DFT results

1. ZnGa2SiP4 (No. 121): LDA volume 19 Å³/atom
2. TiNbCN (P4mm): HSEsol+SOC volume 10 Å³/atom
3. intermetallic BaCuGa (No. 187): vdW-DF3-opt1 volume 25 Å³/atom
4. Ruddlesden-Popper Ba2SnO4, ε_[001] = -1%, uniaxial: PBEsol volume 16 Å³/atom [experiment: unstrained Ba2SnO4 (I4/mmm): volume = 16.17 Å³/atom (diffraction)]